Simulation summary

* HgZn7S6Se2 [P3m1]: PET-OMat-S (machine-learned potential) E_form -0.69 eV atom⁻¹
* cubic AlCuPtMn [#216], tetrahedral magnetic structure: PBEsol (remark: doubtful) ΔE vs. the calculation with initially parallel spins 62.82 meV per Mn atom
* cubic Cu5Lu [#216]: r2SCAN-L atomic volume 14.1 Å3/atom
* cubic Cu3SbS4 [#215], P-43m site ordering: PBEsol atomic volume 19.1 Å3/atom; vs experimental value: Cu3SbS4 (I-42m): volume = 19.55 Å³/atom (diffraction)
* In2Ga3NSb4 [R3m]: r2SCAN density of states N(E) averaged over approximately EF ± 0.2 eV 0.180 states/eV per atom
* tetragonal InAu2Ti3 [#123], pressure: 16 GPa: LDA (remark: doubtful) highest spin moment of any atom 0.000 μB
* ZrTa2Fe3 [P4/mmm]: PBEsol lattice parameter a 3.042 Å, lattice constant c 9.317 Å, calculated density 11.96 g/cc, average nearest-neighbour interatomic distance 2.613 Å, minimum distance from Fe to its nearest neighbors 2.572 Å, longest Fe bond length in the first coordination shell 3.042 Å
* β-tin monoselenide, biaxially strained by -3% in the (001) plane: M06-SX calculated Eg^dir 0.882 eV; vs experimental value: unstrained SnSe (Pnma): smallest direct gap = 1.3 eV
* monoclinic AgPdBr6 [#12]: r2SCAN+D3(BJ) atomic volume 28.5 Å3/atom
* wolframite-type gallium tantalate, biaxially strained by +3% in the (001) plane: SG4 calculated band-gap energy 3.47 eV; vs experimental value: unstrained GaTaO4 (P2/c): band gap = 4.61 eV (powder, diffuse reflectance)
* monoclinic AlGaBSb3 [#8]: evGW@r2SCAN calculated band-gap energy 0.80 eV
* tetragonal InAgAuNi [#119], pressure: 6 GPa: SCAN atomic volume 15.4 Å3/atom